Computed values

1. Hg6Cd2SeS3Te4 in Pm: HSE06 (remark: doubtful: it includes the strain energy of another functional's geometry) formation energy -0.33 eV per atom
2. Cd2As3I in C2/c: r²SCAN lattice constant a 8.525 Å, lattice constant b 9.679 Å, lattice constant c 8.052 Å, β of the conventional cell 100.5 ° [measured: a = 8.436, b = 9.594, c = 7.952 Å (diffraction structure refinement, on the paper's own axes)]
3. Fe2Co3(0001) surface in R-3m, d_slab = 12.1 Å: WC net magnetic moment 2.09 μB per atom
4. AgGaP2S6 in C2: r²SCAN onset of strong absorption (10 per μm) 3.138 eV, reflectance at 589 nm 23.94 %, refractive index at 589 nm 2.901, extinction coefficient at 589 nm 0.196, refractive index at 193 nm 2.487, extinction coefficient at 193 nm 1.606
5. CdMgZnS3 in Pm: HSE06 (remark: doubtful: it includes the strain energy of another functional's geometry) energy of mixing from CdZn2S3 and CdMg2S3 in the R3m structure 3.284 meV/atom
6. MgHf2O5(001) surface in Cmcm, d_slab = 5.2 Å: optB88-vdW (remark: doubtful: it includes the strain energy of another functional's geometry) surface energy 1.94 J/m²
7. V2MoGe6 in C222, (001) surface, 6.6 Å film: LDA+SOC net magnetic moment 0.30 μB per atom
8. YIn7 in Fm-3m, substitutional Cd impurity at the In site (next to 10 In and 2 Y), 1 in every 28 substituted: r²SCAN density of states within about 0.4 eV of the Fermi level 0.459 states/eV per atom
9. BaO6Cl2 in Fdd2, substitutional S impurity at the O site (site 2 of 3), 1 in every 24 substituted: DD-r2SCANH computed widest gap near the Fermi level 7.043 eV, computed gap between filled and empty levels 7.043 eV
10. WSTe, neutral vacancy on the S sublattice in a sheet, 36-atom supercell, referenced to the pure elements: MACE-MPA-0 (machine-learned potential) formation energy 2.51 eV
11. perovskite CaCrO3(001) surface, d_slab = 5.2 Å: r²SCAN (remark: not the ground state) ionization potential 5.07 eV
12. Y2ZrIr3(10-10) surface in P6_3/mmc, d_slab = 4.9 Å: PBEsol surface energy 1.98 J/m²
13. LaSc2Ni(110) surface in P4/mmm, d_slab = 11.4 Å: r²SCAN surface energy 1.01 J/m²
14. Pt4Ni4Ge5Si3 in Cm, neutral antisite Pt on the Ge sublattice (site 1 of 4), 32-atom supercell: r²SCAN density of states within about 0.4 eV of the Fermi level 0.322 states/eV per atom
15. ZrTi2PtSi4 in Pm, substitutional Au impurity at the Pt site, 1 in every 4 substituted: PET-OMAD-S (machine-learned potential) substitution energy 1.30 eV
16. YFe2Ge2(100) surface in I4/mmm, d_slab = 5.9 Å: optB88-vdW net magnetic moment 0.71 μB per atom
17. InAl8(001) surface in I4/mmm, d_slab = 6.0 Å: r²SCAN mean distance to the nearest neighbour 2.835 Å, distance between the film's outermost nuclei 4.766 Å, shortest distance between two atoms 2.794 Å
18. MgScPtAu in F-43m: r2SCAN+D3(BJ)-ATM density of states within about 0.4 eV of the Fermi level 0.468 states/eV per atom
19. Hf5ZrC3N3 in Amm2: MACE-MPA-0 (machine-learned potential) formation energy -1.47 eV per atom
20. Ba2CdPoO6 in Fm-3m, substitutional Cl impurity at the O site, 1 in every 24 substituted: r2SCAN+rVV10 (remark: doubtful) substitution energy 1.48 eV
21. Sr4PdZn3 in Pmm2, substitutional Au impurity at the Zn site (site 3 of 3), 1 in every 12 substituted: SevenNet-l3i5 (machine-learned potential) substitution energy -1.24 eV
22. Ga3AlN3As in Pm, substitutional In impurity at the Ga site (site 4 of 6), 1 in every 12 substituted: r²SCAN substitution energy 0.12 eV
23. HfZrVS6 in R3, sheet, 1 layer: r2SCAN+D3(BJ) work function 6.32 eV
24. RhSbO4(110) surface in I4_1md, d_slab = 11.6 Å: r²SCAN ionization potential 6.48 eV